{"formula": "rock-salt sodium fluoride", "sg": "Fm-3m, cubic", "xc": "DFT (LDA)", "remark": "without LO-TO splitting", "ω_max(Γ) [cm⁻¹]": 281, "experiment": "highest zone-centre phonon 250.5 cm⁻¹"}
{"formula": "K2NiF4-type Ca2SiO4", "sg": "I4/mmm", "case": "+3% shear strain between [001] and [100]", "xc": "rigid-ion Morse (force field)", "remark": "without LO-TO splitting", "ω_max(Γ) [cm⁻¹]": 844}
{"formula": "Ti2PtPdCu2Al2", "sg": "P-4m2", "xc": "SevenNet-0 (machine-learned potential)", "remark": "doubtful: it relaxed to a cell whose proportions differ from the given one's by over 8%; without LO-TO splitting", "ω_max(Γ) [cm⁻¹]": 270}
{"formula": "WAu3", "sg": "Pmmm", "xc": "DFT (PBEsol)", "remark": "without LO-TO splitting", "ω_max(Γ) [cm⁻¹]": 166}
{"formula": "BaMgC2O6", "sg": "R-3", "xc": "PET-OMat-S (machine-learned potential)", "remark": "without LO-TO splitting", "ω_max(Γ) [cm⁻¹]": 1412}
{"formula": "monoclinic AsNO", "sg": "Cc, monoclinic", "xc": "DFT (PBEsol)", "remark": "without LO-TO splitting", "ω_max(Γ) [cm⁻¹]": 957}
{"formula": "orthorhombic SnAu2Ba2", "sg": "Immm, orthorhombic", "xc": "hybrid DFT (HSE06)", "remark": "without LO-TO splitting", "ω_max(Γ) [cm⁻¹]": 104}
{"formula": "tetragonal Cr2V", "sg": "I4/mmm, tetragonal", "xc": "DFT (LDA)", "remark": "without LO-TO splitting", "ω_max(Γ) [cm⁻¹]": 367}
{"formula": "trigonal Al3P2As", "sg": "P3m1, trigonal", "xc": "DFT (PBEsol)", "remark": "without LO-TO splitting", "ω_max(Γ) [cm⁻¹]": 434}
{"formula": "trigonal Zr3SSe5", "sg": "P3m1, trigonal", "case": "+2% biaxial strain in the (0001) plane, other dimensions held", "xc": "HSE06+D3(BJ)", "remark": "without LO-TO splitting", "ω_max(Γ) [cm⁻¹]": 318}
{"formula": "tetragonal GaZn2La3", "sg": "P4/mmm, tetragonal", "case": "-1.5% biaxial strain in the (100) plane", "xc": "DFT (r2SCAN)", "remark": "without LO-TO splitting", "ω_max(Γ) [cm⁻¹]": 120}
{"formula": "rhombohedral SnCdPb3S5", "sg": "R3m, rhombohedral", "xc": "DFT (PBEsol)", "remark": "without LO-TO splitting", "ω_max(Γ) [cm⁻¹]": 241}
{"formula": "trigonal Cu3CsSe2", "sg": "P-3m1, trigonal", "xc": "DFT (r2SCAN)", "remark": "without LO-TO splitting", "ω_max(Γ) [cm⁻¹]": 335}
{"formula": "4H-SnS2", "sg": "P63mc", "case": "+0.75% shear strain between [1-100] and [11-20]", "xc": "HSE06+D3", "remark": "without LO-TO splitting", "ω_max(Γ) [cm⁻¹]": 371, "experiment": "unstrained SnS2 (P-3m1): highest zone-centre phonon 339 cm⁻¹ (single crystal, room-temperature far-infrared reflectivity)"}
{"formula": "In3AlAs2Sb2", "sg": "Pmm2", "case": "+3% uniaxial strain along [010], other dimensions held", "xc": "PET-OMAD-S (machine-learned potential)", "remark": "without LO-TO splitting", "ω_max(Γ) [cm⁻¹]": 307}
{"formula": "tetragonal RhMnHf2", "sg": "P4/mmm, tetragonal", "case": "-1.6% uniaxial strain along [110]", "xc": "DFT (PBEsol)", "remark": "without LO-TO splitting", "ω_max(Γ) [cm⁻¹]": 240}